DFT results

GGA-PBEsol run on TaSiAs (P3112) finished: volume per atom = 15 Å3/atom; vs expt.: TaSiAs (P4/nmm): volume 16.03 Å³/atom (diffraction)